Calculated properties

DFT (r2SCAN) gives YNiAl5 (space group P4/mmm) a theoretical density of 3.91 g/cm^3, an energy above the convex hull of competing phases of 42 meV per atom, an E_coh per atom of 4.30 eV per atom and a Fermi-level density of states of 0.29 per eV per atom.
DFT (r2SCAN) predicts that Ga3TiN4 (space group #221) (remark: the magnetic order is undecided) has a magnetic moment of 0.10 μB/atom.
DFT (r2SCAN) predicts that Hf6Co16Si7 (space group #225) has a ΔHf of -0.61 eV per atom.
GW (G0W0@HSE06) predicts that Sn5S6 (space group #12) has a calculated VBM–CBM gap of 1.07 eV.
r2SCAN+U predicts that AlV3O9 (space group #15) has a theoretical density of 2.84 g/cm^3 and an energy above the convex hull of competing phases of 8 meV per atom.
DFT (r2SCAN) gives HfSiS (space group #129) a ΔHf of -1.28 eV per atom.
r2SCANh predicts that Ba4Si3O10 (space group #64) has a cell volume per atom of 13.0 A^3/atom.
DFT (r2SCAN) predicts that orthorhombic lithium indium disulfide has a bulk modulus K of 40 GPa.
DFT (r2SCAN) gives CaSc2F8 (space group I-42m) a bulk modulus K of 86 GPa.
r2SCAN+rVV10 predicts that Pt5Te4 (space group #14) has a shear modulus G of 41 GPa and a tensile modulus of 112 GPa.
the RPA on the bulk modulus (on r2SCAN's orbitals) predicts that α-gallia has a bulk modulus in the random-phase approximation of 234.1 GPa. In experiments on it, the bulk modulus is 220 GPa (powder, synchrotron X-ray diffraction in a diamond-anvil cell).
DFT (r2SCAN) predicts that CaZrSb (space group #129) has a theoretical density of 5.23 g/cm^3, an energy above the convex hull of competing phases of 17 meV per atom, an E_coh per atom of 4.35 eV per atom and a Fermi-level density of states of 0.27 per eV per atom.
DFT (r2SCAN) predicts that the (101) surface of Zr2TiC2 (space group C2/m) has a surface energy per unit area of 1.95 J m⁻².
DFT (r2SCAN) gives Mn2ZnN (space group #63) a bulk modulus K of 101 GPa.
DFT (r2SCAN) predicts that CaZn2N2 (space group #164) has a theoretical density of 5.39 g/cm^3, an energy above the convex hull of competing phases of -95 meV per atom and an E_coh per atom of 3.47 eV per atom.
DFT (r2SCAN) predicts that Fe2Rh5Ge (space group #55) has a shear modulus G of 96 GPa and a tensile modulus of 252 GPa.
DFT (r2SCAN) gives Mn6FeGaN2 (space group #225) a shear modulus G of 79 GPa and a tensile modulus of 198 GPa.
DFT (r2SCAN) gives dhcp La (space group P63/mmc) a magnetic moment of 0.00 μB/atom.
r2SCAN+U gives nickel(II) metaphosphate (NiP2O6) (space group #15) a theoretical density of 3.46 g/cm^3 and an energy above the convex hull of competing phases of -40 meV per atom.
r2SCAN+rVV10 gives V3O7(OH) (space group P21/m) a magnetic moment of 0.00 μB/atom.
rev-vdW-DF2 predicts that NbTe5 (space group #63) has a magnetic moment of 0.00 μB/atom.
DFT (r2SCAN) predicts that Ag3AsSe3 (space group #161) has a first-step O2 uptake by mass of 3.8 %.
DFT (r2SCAN) predicts that LaRh2B2C (space group #139) has a ΔHf of -0.67 eV per atom.
DFT (r2SCAN) gives Ba3Si2As4 (space group #15) a theoretical density of 4.61 g/cm^3, an energy above the convex hull of competing phases of -13 meV per atom and an E_coh per atom of 3.99 eV per atom.